trigonal ordered Ti2Al0.5In0.5N (P-3m1, No. 164), superlattice period 2 + 2; r2SCAN meta-GGA; heat of formation: -1.26 eV/atom
Li2F (P-3m1); AM05; heat of formation: -1.88 eV/atom
monoclinic ordered TaWGe0.5Si3.5 (Pm, No. 6), superlattice period 2 + 2; r2SCAN meta-GGA; average distance from W to its 10 nearest neighbors: 2.656 Å; average distance from Ta to its 10 nearest neighbors: 2.668 Å
ordered AlSe0.5S0.5, isolated sheet, 180°-twisted bilayer, Se-on-S stacking; revPBE+D3(BJ); calculated electronic band gap: 1.83 eV
MnFeCo2Pt2Ni2 (Pmmm), 1 + 1 superlattice; DFT-LDA; electronic DOS in a window of about ±0.4 eV centered on the Fermi energy: 1.105 states/eV per atom; spin polarization near EF: -15.48 %; highest spin moment of any atom: 3.046 μ_B
tetragonal CsRbSe (P4/nmm, No. 129), superlattice period 1 + 1; GGA-PBE; GH: 5.82 GPa; Young's modulus (Voigt–Reuss–Hill average): 15.19 GPa; Hill-averaged Poisson ratio: 0.304; polycrystalline longitudinal sound velocity: 2.450 km s⁻¹; transverse wave speed cT in a polycrystalline solid: 1.299 km s⁻¹; ΘD (elastic): 119.2 K
monoclinic TaWS2Se2 (Pm, No. 6); PBE+D3(BJ); electronic DOS in a window of about ±0.4 eV centered on the Fermi energy: 0.424 states/eV per atom
PtTe2, isolated sheet; DFT-LDA; calculated electronic band gap: 0.61 eV
HgZnSeS (R3m), 1 + 1 superlattice; Stillinger-Weber (force field); GH: 25.48 GPa; Young's modulus (Voigt–Reuss–Hill average): 67.99 GPa; single-crystal elastic constant C11: 100.5 GPa; single-crystal elastic constant C12: 51.10 GPa; single-crystal elastic constant C13: 49.21 GPa; single-crystal elastic constant C33: 116.7 GPa
monoclinic ordered Hf0.5Zr0.5SeTe (Pm, No. 6); PBE+D3(BJ); calculated electronic band gap: 0.00 eV
RhGe (Pnma); r2SCAN meta-GGA; cell volume per atom: 15.1 Å³/atom; vs experiment: volume = 15.01 Å³/atom (diffraction)
trigonal ordered Mg0.5Zn0.5O (P3m1, No. 156); PBE+D3 (remark: doubtful: it includes the strain energy of another functional's geometry); heat of formation: -2.04 eV/atom
trigonal Ni7Sn2Si2 (P3m1, No. 156), superlattice period 4 + 4; GGA-PBE; heat of formation: -0.26 eV/atom
tetragonal PrSbTe (P4/nmm, No. 129); r2SCAN meta-GGA (remark: doubtful: the cell isn't fully relaxed); electronic DOS in a window of about ±0.4 eV centered on the Fermi energy: 0.561 states/eV per atom; spin polarization near EF: 47.21 %; highest spin moment of any atom: 1.900 μ_B
GaBiSb2Se6 (P1), 1 + 1 superlattice; MACE-MPA-0 (machine-learned potential); ΘD (elastic): 110.6 K
WS2, isolated sheet, bilayer, one layer rotated by 180°, S at the hollow site; SCAN; VBM depth below vacuum: 5.53 eV
SrPbPI, isolated sheet; GGA-PBE (remark: doubtful); VBM depth below vacuum: 6.18 eV
orthorhombic CoNiGeSi (Pmm2, No. 25); GGA-PBEsol; heat of formation: -0.36 eV/atom
Cu; r2SCAN meta-GGA; electronic DOS in a window of about ±0.4 eV centered on the Fermi energy: 0.283 states/eV per atom
WSeTe, sheet, two layers, parallel, Se over Te; DFT-LDA (remark: doubtful); electron affinity (EA): 3.42 eV
rhombohedral ordered NaTa0.5Nb0.5O3 (R3, No. 146); r2SCAN meta-GGA; cell volume per atom: 11.9 Å³/atom
monoclinic ordered CdS0.5Te0.25Se0.25 (Pm, No. 6), superlattice period 1 + 1; GGA-PBEsol; heat of formation: -0.51 eV/atom
hexagonal PdAu (P-6m2, No. 187); r2SCAN meta-GGA; heat of formation: -0.04 eV/atom
InSe, sheet, two layers, parallel, Se over a hollow; PBE+D3(BJ); interlayer binding energy of the bilayer: 0.296 J/m²